Computed values

Task: estimate the r2SCAN result for Rb2Pd3S4 (space group Fddd).
Answer: cell volume per atom 25.0 A^3/atom

Q: What does PET-OMAD-S (machine-learned potential) give for Cl substituting for Se (site 1 of 4) in Pb7S3Se4 (space group Cm) (1 in 12)?
A: The ΔE_sub is -0.62 eV.

Q: What does OFR2 give for a neutral N-site vacancy (V_N) (next to 3 Al and 1 Nb) in Nb3AlC2N2 (space group P3m1) (pure-element reservoirs, 32-atom supercell) (remark: doubtful: it includes the strain energy of another functional's geometry)?
A: The formation enthalpy is 3.97 eV.

Q: What does r2SCAN give for In2Al2PSbAs2 (space group Cmm2)?
A: The compression modulus is 64 GPa.

Q: What does TPSS give for MoGe5N8 (space group Pmma) (closely spaced dopants) (remark: doubtful: the moment doesn't fit the electron count, so bands are partly filled on this k-mesh)?
A: The net spin magnetization integrated over the cell is 1.333 Bohr magnetons and the largest local magnetic moment (spin contribution) is 0.535 Bohr magnetons.

Task: estimate the optB88-vdW result for Ba4Sr3Ca2 (space group C2/m) (remark: doubtful: it includes the strain energy of another functional's geometry).
Answer: heat of formation 0.03 eV atom⁻¹

Task: estimate the r2SCAN result for the (100) surface of WSi2C3 (space group I-4m2) (7.8 Å film).
Answer: mean distance to the closest neighbouring atom 1.866 Å, z_max − z_min of the slab's atomic positions 6.537 Å and smallest interatomic separation 1.771 Å

Task: estimate the r2SCAN result for a Zn atom occupying an Al lattice site (Zn_Al) (site 1 of 2) in TiPd4Al3 (space group R-3m) (1 of 12 replaced).
Answer: near-Fermi-level density of states (DOS, window half-width ≈ 0.4 eV) 0.482 states/eV per atom

Task: estimate the r2SCAN result for Au2HgSiSTe2Se (space group Cm).
Answer: me* 0.27 m_0

As measured, InS (Pnnm) has a band gap of 1.9 eV (single crystal, 300 K, optical measurements).
Q: What does optPBE-vdW give for InS (space group Pnnm)?
A: The calculated largest energy gap near the Fermi level is 1.393 eV and the calculated highest occupied to lowest unoccupied eigenvalue gap is 1.393 eV.

Q: What does OFR2 give for a neutral Nb-site vacancy (V_Nb) in L21 NbNi2Sn (pure-element reservoirs, 32-atom supercell) (remark: doubtful: it includes the strain energy of another functional's geometry)?
A: The formation enthalpy is 0.34 eV.

Q: What does HSE06 give for a (1 1 0)-oriented surface of K3In2Br5 (space group I4/mmm) (9.8 Å thin film)?
A: The calculated band gap is 2.94 eV.